Fe₆Ga₂N (P4/mmm), +2.4% biaxial strain in the (001) plane, other dimensions held; TM; density of states within about 0.2 eV of the Fermi energy 0.830 states/eV per atom; spin polarisation near the Fermi level -4.68 %; maximum spin magnetic moment on a single atom 2.406 μ_B
Ce2N2Cl5 (Cmmm), at 4 GPa; optB88-vdW (remark: doubtful: the run may have ended in a false, metastable or unconverged electronic or spin state); density of states within about 0.2 eV of the Fermi energy 1.673 states/eV per atom
HfSnS₄ (C2/m); DFT-LDA; density of states within about 0.2 eV of the Fermi energy 0.102 states/eV per atom
L21 Ni₂CuSn; r²SCAN+SOC; density of states within about 0.2 eV of the Fermi energy 0.522 states/eV per atom; mean Fermi speed 6.432 10⁵ m/s
Fe₃IrN (Pm3̄m); r²SCAN-L; density of states within about 0.2 eV of the Fermi energy 0.935 states/eV per atom; spin polarisation near the Fermi level -23.23 %; maximum spin magnetic moment on a single atom 2.383 μ_B
MnCo2Al3 (P4/mmm); vdW-DF-cx; density of states within about 0.2 eV of the Fermi energy 0.494 states/eV per atom; spin polarisation near the Fermi level -18.95 %; maximum spin magnetic moment on a single atom 1.872 μ_B
V3Cr3RhGa (R3); MS2; density of states within about 0.2 eV of the Fermi energy 1.354 states/eV per atom
PtAuPb₂ (P3̄m1); WC; density of states within about 0.2 eV of the Fermi energy 0.455 states/eV per atom; mean Fermi speed 8.397 10⁵ m/s
ScTe (P63/mmc), +1% biaxial strain in the (0001) plane; GGA-PBEsol; density of states within about 0.2 eV of the Fermi energy 0.551 states/eV per atom; strain energy 1.164 meV per atom; average in-plane stress (σ_xx + σ_yy)/2 (tensile > 0) 0.787 GPa
MoPt2 (Immm); revTPSS; density of states within about 0.2 eV of the Fermi energy 0.611 states/eV per atom; mean Fermi speed 5.347 10⁵ m/s
Ti2Ag (I4/mmm); DFT-LDA; density of states within about 0.2 eV of the Fermi energy 0.741 states/eV per atom; mean Fermi speed 3.227 10⁵ m/s
SiS₂ (P6₃/mmc); rev-vdW-DF2; density of states within about 0.2 eV of the Fermi energy 0.149 states/eV per atom; energy relative to the I4/mcm phase 484.7 meV per atom
B20 MnGe; AM05; density of states within about 0.2 eV of the Fermi energy 0.668 states/eV per atom; spin polarisation near the Fermi level 7.67 %; maximum spin magnetic moment on a single atom 2.001 μ_B; vs lab value: ordered moment = 1.83 μB (B20 cubic, for Mn, 10 K, neutron powder diffraction)
HfPt₂ (I4/mmm); DFT-LDA; density of states within about 0.2 eV of the Fermi energy 0.571 states/eV per atom; mean Fermi speed 4.247 10⁵ m/s
Sr₂WO₄ (I4/mmm), +3% biaxial strain in the (100) plane, other dimensions held; vdW-DF3-opt2; density of states within about 0.2 eV of the Fermi energy 0.355 states/eV per atom; strain energy 22.77 meV per atom; average in-plane stress (σ_xx + σ_yy)/2 (tensile > 0) 8.418 GPa
Cd₄SnS₃Se₂ (I4/mmm), at 1 GPa; DFT-LDA; density of states within about 0.2 eV of the Fermi energy 0.144 states/eV per atom
SrCuO₂ (Cmcm), +2% uniaxial strain along [010], other dimensions held; GGA-PBEsol; density of states within about 0.2 eV of the Fermi energy 0.724 states/eV per atom; spin polarisation near the Fermi level -2.34 %; maximum spin magnetic moment on a single atom 0.151 μ_B
CaCrRh2 (P4/mmm); GGA-PBEsol; density of states within about 0.2 eV of the Fermi energy 0.801 states/eV per atom; mean Fermi speed 3.161 10⁵ m/s; spin polarisation near the Fermi level 36.65 %; maximum spin magnetic moment on a single atom 1.921 μ_B; magnetocrystalline anisotropy energy (MAE, easy axis positive) 0.067 meV per atom; K_u 0.681 MJ/m³
PtTa₂S₄Se₂ (C2/m), at 6 GPa; rev-vdW-DF2; density of states within about 0.2 eV of the Fermi energy 0.162 states/eV per atom
YIn₄ (P2₁/m); rev-vdW-DF2; density of states within about 0.2 eV of the Fermi energy 0.441 states/eV per atom
Fe₃Sn₂ (R3̄m), +2% uniaxial strain along [0001]; GGA-PBEsol; density of states within about 0.2 eV of the Fermi energy 0.537 states/eV per atom; spin polarisation near the Fermi level 10.28 %; maximum spin magnetic moment on a single atom 2.072 μ_B; strain energy 2.990 meV per atom; uniaxial normal stress (compression negative) 3.355 GPa; vs lab value: unstrained Fe3Sn2 (rhombohedral, R-3m): ordered moment = 2.02 μB (for Fe, 4.2 K)
VZrCN (P4mm); DFT-LDA; density of states within about 0.2 eV of the Fermi energy 0.531 states/eV per atom
Ti4CoCu3 (I4mm), +1.6% biaxial strain in the (001) plane; GGA-PBEsol; density of states within about 0.2 eV of the Fermi energy 0.913 states/eV per atom; strain energy 3.493 meV per atom; average in-plane stress (σ_xx + σ_yy)/2 (tensile > 0) 2.515 GPa
Cr₅Co₃ (Cmmm); rVV10 (remark: doubtful); density of states within about 0.2 eV of the Fermi energy 1.023 states/eV per atom; spin polarisation near the Fermi level 29.71 %; maximum spin magnetic moment on a single atom 0.704 μ_B
Ni₂P (P4₂/mnm); OFR2; density of states within about 0.2 eV of the Fermi energy 0.779 states/eV per atom
Co₃Al₂ (P4/mmm), +0.5% biaxial strain in the (001) plane; DFT-LDA; density of states within about 0.2 eV of the Fermi energy 0.727 states/eV per atom; spin polarisation near the Fermi level -36.85 %; maximum spin magnetic moment on a single atom 1.741 μ_B
SnMnS₃ (P2₁/m), on the lattice of CoMnS3; r²SCAN; density of states within about 0.2 eV of the Fermi energy 0.370 states/eV per atom; spin polarisation near the Fermi level 21.52 %; maximum spin magnetic moment on a single atom 1.216 μ_B
Cu₃Sn₂Sb (P4/mmm); DFT-LDA (remark: doubtful); density of states within about 0.2 eV of the Fermi energy 0.378 states/eV per atom
ScHf₄Fe₅ (P4/mmm), on the lattice of ScTa4Fe5; vdW-DF; density of states within about 0.2 eV of the Fermi energy 0.290 states/eV per atom
La₄Au₃Cu (Pmm2), on the lattice of La4Ir3Cu; r²SCAN; density of states within about 0.2 eV of the Fermi energy 0.774 states/eV per atom
ZrPdGe₄ (P2/m); GGA-PBEsol; density of states within about 0.2 eV of the Fermi energy 0.472 states/eV per atom
MnFe₄Pd₂Ni (P4/mmm); MGGAC; density of states within about 0.2 eV of the Fermi energy 0.638 states/eV per atom; spin polarisation near the Fermi level -59.78 %; maximum spin magnetic moment on a single atom 3.640 μ_B